DFT results

Cd2SSe (P3m1), +0.8% biaxial strain in the (10-10) plane by PET-OMat-S (machine-learned potential) -> volume 28.2 Å³ per atom
LiFeF₃ (Cmc2₁), +1.2% biaxial strain in the (001) plane by LDA -> lattice constant a 2.750 Å, lattice constant b 14.99 Å, lattice constant c 4.795 Å, density 4.024 g/cm³, mean distance to the nearest neighbour 1.919 Å, shortest distance from F to its first shell of neighbours 1.859 Å
InGa₂N₃ (P3m1) by PBEsol -> lattice constant a 3.293 Å, lattice constant c 16.23 Å, density 6.458 g/cm³, mean distance to the nearest neighbour 1.982 Å
MgCdZnO3 (P3m1), +4.5% uniaxial strain along [0001] by PET-OMAD-S (machine-learned potential) (remark: without LO-TO splitting) -> highest zone-center phonon frequency 557 cm⁻¹
stannite-type Cu₂ZnSnSe₄, -1.5% biaxial strain in the (100) plane by PBEsol -> computed band gap 0.00 eV [expt.: unstrained Cu2ZnSnSe4 (I-4): band gap = 1.0 eV (direct)]
InF₃ (Pm3̄m) by revPBE (remark: without LO-TO splitting) -> highest zone-center phonon frequency 487 cm⁻¹
GeBi₂Sb₂Te₇ (P3m1), +3% biaxial strain in the (0001) plane by GW (G₀W₀@PBEsol) (remark: doubtful: the step to a band edge, which was taken from another method's bands, may not hold here) -> computed smallest direct gap 0.273 eV
Zr3N4 (Fd-3m) by r2SCAN (remark: doubtful) -> mean electronic relative permittivity 8.943, long-wavelength refractive index (mean over directions) 2.990 [expt.: Zr3N4 (phase not stated): refractive index = 3.2]
GaB₂N₂As (P3m1) by PET-OMat-S (machine-learned potential) -> formation energy -0.06 eV per atom
ordered In₀.₂₅Ga₀.₂₅Al₀.₅N (Cm) by HSE06@PBE -> computed band gap 2.92 eV
Ag₅Pd₃ (I4/mmm) by PBE -> density of states within about 0.2 eV of the Fermi level 0.351 states/eV per atom
ordered Ge₀.₅Si₀.₅O₂ (Cmmm) by r2SCAN -> computed smallest direct gap 4.060 eV
CdBe₄Se₅ (I4̄m2) by PBEsol -> formation energy -0.71 eV per atom
SiC (P6₃mc), +0.5% biaxial strain in the (0001) plane by AM05 -> computed band gap 1.84 eV [expt.: unstrained SiC (α (hexagonal), P63mc): band gap = 3.1 eV]
D022 TaAl₃, +1% uniaxial strain along [110] by PET-OMat-S (machine-learned potential) -> lowest optical phonon at the zone centre (negative if imaginary) 167.8 cm⁻¹
NaHgP (P6₃mc) by PBE -> elastic constant C44 4.24 GPa, Poisson's ratio (Hill average) 0.338
baddeleyite TiO₂, -1.6% biaxial strain in the (001) plane by PBEsol -> lattice constant a 4.707 Å, lattice constant b 4.789 Å, lattice constant c 5.058 Å, density 4.714 g/cm³, mean distance to the nearest neighbour 1.893 Å, shortest distance from O to its first shell of neighbours 1.849 Å [expt.: unstrained TiO2 (akaogiite, P21/c): density = 4.72 g/cm³]
Cd₂ZnSe₃ (P3m1) by PBE -> elastic constant C33 86.02 GPa, elastic constant C44 15.06 GPa, Poisson's ratio (Hill average) 0.339, longitudinal speed of sound in a polycrystal 3.668 km/s, transverse speed of sound in a polycrystal 1.811 km/s, elastic Debye temperature 200.1 K
wurtzite InP (P63mc) by HSE06@PBE -> computed smallest direct gap 1.440 eV [expt.: InP (P63mc): band gap = 1.42 eV (nanostructure, 300 K, photoluminescence)]
LaCuSn (P63/mmc) by PBEsol -> volume 24.1 Å³ per atom
GePb₃ (P4̄m2) by PBE -> lattice constant a 4.740 Å, density 7.476 g/cm³, mean distance to the nearest neighbour 2.881 Å
face-centered cubic Ru by PBEsol -> volume 13.4 Å³ per atom [expt.: Ru (P63/mmc): volume = 13.55 Å³/atom (diffraction)]
FeCo₃PtNi₃ (P4mm), +1% uniaxial strain along [001] by BLYP -> net magnetic moment 1.26 μB per atom
NbSiC₂ (Pm), +2.4% biaxial strain in the (001) plane by r2SCAN -> lattice constant a 6.074 Å, lattice constant b 3.285 Å, lattice constant c 12.37 Å, density 4.878 g/cm³, mean distance to the nearest neighbour 1.942 Å, shortest distance from Nb to its first shell of neighbours 2.026 Å